Within DFT-PBEsol, KLiTe [P4/nmm] (remark: doubtful) is found to have a harmonic mean of the directional hole effective masses of 0.609 m₀.
KFe2As2 [I4/mmm] (-1% [100] uniaxial strain) was studied in DFT-PBEsol, where its lattice parameter c equals 13.93 Å, its calculated density equals 5.306 g/cm3, its nearest-neighbor distance averaged over all atoms equals 2.511 Å, its shortest center-to-vertex distance in the K coordination polyhedron equals 3.332 Å, its maximum distance from K to its first-shell neighbors equals 3.953 Å and its ⟨ε_⊥⟩ equals 0.410 %. Experimentally, unstrained KFe2As2 (I4/mmm) has c = 13.861 Å.
Within DFT-r2SCAN, alpha-cobalt [P63/mmc] (20 GPa) is found to have an electronic DOS in a window of about ±0.2 eV centered on the Fermi energy of 0.672 states/eV per atom, a near-E_F spin polarization of -66.28 % and a highest spin magnetic moment among all atomic sites of 1.822 μB. In experiments on Co (P63/mmc) at ambient pressure, the ordered moment is 1.71 μB (powder, for Co).
Within DFT-HSE06, 2H-gallium arsenide is found to have a calculated E_g^dir of 1.415 eV. As measured, GaAs (zincblende, F-43m) has a band gap of 1.42 eV (300 K, spectroscopic ellipsometry).
Within DFT-PBE, Pb3C2Ge [Cmc21] is found to have an electronic DOS in a window of about ±0.4 eV centered on the Fermi energy of 0.381 states/eV per atom.
InBAsP [Pmn21] (-1.6% biaxial strain in the (001) plane) was studied in DFT-PBEsol, where its unit-cell edge length a equals 3.632 Å, its b lattice parameter equals 7.476 Å, its lattice parameter c equals 5.395 Å, its calculated density equals 5.249 g/cm3, its nearest-neighbor distance averaged over all atoms equals 2.117 Å and its shortest center-to-vertex distance in the In coordination polyhedron equals 2.479 Å.
FePtAs [P-62m] was studied in SevenNet-l3i5 (machine-learned potential), where its lowest zone-center optical phonon frequency (negative if imaginary) equals -63.87 cm-1.
Within DFT-PBE, K2WO4 [C2/m] (at 6 GPa) is found to have a harmonic mean of the directional hole effective masses of 3.907 m₀.
Within DFT-PBEsol, Mg2LaTe3F [P-6m2] is found to have a lowest zone-center optical phonon frequency (negative if imaginary) of 65.52 cm-1 and an average high-frequency dielectric constant of 8.717.
Cd2STe [P3m1] was studied in revPBE+D3, where its lowest zone-center optical phonon frequency (negative if imaginary) equals 26.85 cm-1.
Sn4GeSi7 [Cm] (-1% [010] uniaxial strain) was studied in DFT-r2SCAN, where its unit-cell edge length a equals 18.11 Å, its b lattice parameter equals 4.067 Å, its lattice parameter c equals 8.298 Å, its calculated density equals 4.161 g/cm3, its nearest-neighbor distance averaged over all atoms equals 2.459 Å and its shortest center-to-vertex distance in the Si coordination polyhedron equals 2.369 Å.
Si3Ge2Sn [P3m1] was studied in CHGNet 0.3.0 (machine-learned potential), where its V/N equals 24 Å³/atom.
Ru3Ni [P-6m2] (under biaxial strain of +1% in the (0001) plane) was studied in DFT-PBE, where its V/N equals 13 Å³/atom.
Within PET-OMAD-S (machine-learned potential), SrMg2PAs [P4mm] (remark: without LO-TO splitting) is found to have a top zone-centre optical mode of 387 cm-1.
GaInN2 [Cm] was studied in DFT-PBEsol, where its calculated E_g equals 0.6 eV. Experimentally, In0.5Ga0.5N (alloy, wurtzite, P63mc) has a band gap of 1.75 eV (film, 295 K, optical absorption).
Within DFT-PBE, nickel oxide [F-43m] (same cell size and shape as ZnO) is found to have an electronic DOS in a window of about ±0.2 eV centered on the Fermi energy of 0.829 states/eV per atom, an average Fermi velocity of 2.161 10⁵ m/s, a near-E_F spin polarization of -79.38 % and a highest spin magnetic moment among all atomic sites of 1.543 μB. In the lab, unstrained NiO (rocksalt (cubic), antiferromagnetic, Fm-3m) shows an ordered moment of 1.77 μB (for Ni).
wurtzite copper(I) iodide (+0.8% [0001] uniaxial strain) was studied in DFT-PBE, where its V/N equals 28 Å³/atom. In experiments on unstrained CuI (P63mc), the volume is 28.51 Å³/atom (diffraction).
TiHfCSi [R3m] (6 GPa) was studied in SevenNet-0 (machine-learned potential), where its V/N equals 14 Å³/atom.
Within RPBE, SiC [Pmma] (at 4 GPa) is found to have an electronic DOS in a window of about ±0.2 eV centered on the Fermi energy of 0.189 states/eV per atom and an average Fermi velocity of 8.311 10⁵ m/s.
Within PBE0@PBE, fluorite cadmium fluoride [Fm-3m] (under biaxial strain of +2% in the (111) plane) is found to have a calculated E_g of 5.7 eV. Experimentally, unstrained CdF2 (cubic fluorite, Fm-3m) has a band gap of 8.0 eV.
Within DFT-r2SCAN, yttrium tantalate [P-4m2] is found to have a calculated E_g^dir of 3.237 eV. In experiments on YTaO4 (C2/c), the optical gap is 5.0 eV (single crystal, absorption edge from Tauc plots of polarized transmittance).
KNbF3 [Pm-3m] (12 GPa) was studied in DFT-PBE, where its electronic DOS in a window of about ±0.2 eV centered on the Fermi energy equals 1.012 states/eV per atom.
Within DFT-PBEsol, TiIrCo2 [P4/mmm] is found to have a V/N of 12 Å³/atom.
Zr5HfN6 [Pmmm] was studied in DFT-PBEsol, where its enthalpy of formation equals -2.0 eV/atom.